Computed values

Within PET-OMat-S (machine-learned potential), CdBeSSe (space group #156) is found to have a Hill-averaged shear modulus GH of 21.83 GPa, a Hill-averaged Young's modulus of 58.26 GPa, a C11 of 81.69 GPa, a C12 of 41.34 GPa, a C13 of 38.01 GPa and a C33 of 143.8 GPa.
NaSnN (space group P63mc) was studied in r²SCAN+D3(BJ), where its cell parameter a equals 3.317 Å, its cell length c equals 10.73 Å, its mass density equals 5.056 g/cm^3 and its mean distance to the closest neighbouring atom equals 2.286 Å. When it is measured, a = 3.331, c = 10.892 Å (220 K, diffraction).
Cu2As (space group #225) (on the lattice of Rh2As) was studied in DFT (LDA), where its density of states N(E) averaged over approximately EF ± 0.2 eV equals 0.385 states/eV per atom and its average band velocity magnitude at EF equals 8.097 10⁵ m/s.
Within DFT-PBEsol, LuIn2Te2S2 (space group #8) is found to have a density of states N(E) averaged over approximately EF ± 0.2 eV of 0.325 states/eV per atom.
Within LAK, Y2PdNiAl4 (space group #38) (on the lattice of Y2PdAuAl4) is found to have a density of states N(E) averaged over approximately EF ± 0.2 eV of 0.453 states/eV per atom.
Within DFT-PBEsol, Mg3ZnO4 (space group P4/mmm) (-3% uniaxial strain along [100]) is found to have an atomic volume of 9.3 Å3/atom.
Within DFT-PBEsol, Sc3In2YN6 (space group #164) is found to have an orientationally averaged effective hole mass (harmonic average) of 0.417 m_e, a Hill-averaged shear modulus GH of 116.2 GPa, a Hill-averaged Young's modulus of 290.4 GPa, a C11 of 375.6 GPa and a C12 of 111.0 GPa.
SrCaHg2Sn2 (space group #156) was studied in HSE12s, where its softest optical mode frequency at q = 0 (negative if unstable) equals 52.21 cm⁻¹.
MgCdZn2Te4 (space group #82) was studied in rev-vdW-DF2, where its computed VBM–CBM gap equals 1.24 eV.
Within DFT-HSE06, ordered In0.25Ga0.75As (space group #215) is found to have an enthalpy of formation of -0.43 eV/atom.
Within DFT-r2SCAN, Sr2LaFeO6 (space group #225) (remark: not the ground state) is found to have a conduction-band effective mass of 1.13 m_e.
ω-niobium metal was studied in DFT (LDA) (remark: without LO-TO splitting), where its maximum zone-center phonon frequency (no LO-TO splitting) equals 203 cm⁻¹.